Mg<sub>2</sub>Hg<sub>3</sub>Zn<sub>2</sub>Te<sub>7</sub> [#8], antimony on the tellurium site (site 5 of 7), x_Sb = 7.14% by r2SCAN meta-GGA -> computed widest gap near the Fermi level 0.725 eV, computed gap between filled and empty levels 0.000 eV
Na<sub>3</sub>Ba<sub>3</sub>PBi<sub>2</sub> [#157] by DD-PBE0 -> computed widest gap near the Fermi level 0.896 eV, computed gap between filled and empty levels 0.896 eV
Ba<sub>2</sub>WO<sub>5</sub> [#62] by DFT-LDA -> computed widest gap near the Fermi level 2.810 eV, computed gap between filled and empty levels 2.810 eV; vs lab value: band gap 3.9 eV (powder, UV-vis diffuse reflectance)
W2SSeTe2 [P3m1] by DFT-LDA -> computed widest gap near the Fermi level 0.313 eV, computed gap between filled and empty levels 0.313 eV